DFT results

With GW (G₀W₀@PBE), we obtain for fluorite-type SrF2 (-2.25% biaxial strain in (001), no Poisson relaxation) a calculated lowest direct bandgap of 10.57 eV.

With DFT (PBEsol), we obtain for BaCoF4 in Cmc21 (+0.5% biaxial strain in the (001) plane) a net spin moment of 0.50 μB per atom.

With revTPSS, we obtain for monoclinic Sr2ZrRuO6 in C2/m (uniaxial strain ε = +1.5% along [100]) a net spin moment of 0.20 μB per atom.

Calculations on orthorhombic Al2B3N4P in Imm2 with revTPSS yield an average electron effective mass of 0.50 m0.

With optB88-vdW, we obtain for trigonal ordered Hg0.5Zn0.5S in P3m1 an average electron effective mass of 0.07 m0.

With CHGNet 0.3.0 (machine-learned potential), we obtain for a sheet of Ge2NCl (+2% biaxial strain in its plane) (remark: doubtful: it relaxed to a cell whose proportions differ from the given one's by over 8%) a strain energy of 1.612 meV per atom and a mean in-plane stress (σ_xx + σ_yy)/2 (negative in compression) of 0.463 N/m.

Calculations on PbSrRu2O6 in Fm-3m (at 1.5 GPa) with MACE-MPA-0 (machine-learned potential) yield an average volume per atom of 12.7 Å^3/atom.

Calculations on hexagonal ordered ZnS0.5Se0.5 in P63mc ((0001) in-plane biaxial strain of +1%) with DFT (PBE) yield a strain energy of 1.615 meV per atom and a mean biaxial stress (tension positive) of 1.269 GPa.

Calculations on orthorhombic NiCu2Al in Cmmm ((010) in-plane biaxial strain of -1.5%) with PET-OMat-S (machine-learned potential) yield an average volume per atom of 12.1 Å^3/atom.

With GFN1-xTB (tight binding), we obtain for trigonal ordered WS0.25Se1.75 in P3m1 ((0001) in-plane biaxial strain of -2%) a strain energy of 9.880 meV per atom and a mean biaxial stress (tension positive) of -4.437 GPa.

With DFT (r2SCAN), we obtain for a sheet of Hf4PtS8TeSe an IP of 5.31 eV.

With DFT (PBE), we obtain for cubic Pb2FeCoO6 in Fm-3m a net spin moment of 0.48 μB per atom.

Calculations on ZrO2 in Pnma with DFT (PBE) yield a crystallographic density D_x of 3.173 g/cm3, a ⟨d_NN⟩ of 2.007 Å, a cell length a of 6.531 Å, a b-axis length of 4.040 Å, a cell length c of 9.775 Å and a ⟨d_NN⟩ (Zr site, 5-fold coordination) of 2.053 Å. Experimentally, ZrO2 (phase not stated) has a density of 6.1 g/cm³ (ceramic, hot isostatically pressed).

With PET-OMat-S (machine-learned potential), we obtain for SrSnO3 in Imma (-4.5% biaxial strain in the (001) plane) an average volume per atom of 13.0 Å^3/atom. Measurements on unstrained SrSnO3 (Pnma) find a volume of 13.13 Å³/atom (diffraction).

Calculations on trigonal Al2CS in P3m1 with PET-OMAD-S (machine-learned potential) yield an average volume per atom of 15.4 Å^3/atom.

With PET-MAD-S 1.6 (machine-learned potential), we obtain for C54 TiSi2 in Fddd (-2.4% uniaxial strain along [010]) an average volume per atom of 13.6 Å^3/atom. Experiment gives unstrained TiSi2 (Fddd) a volume of 14.14 Å³/atom (diffraction).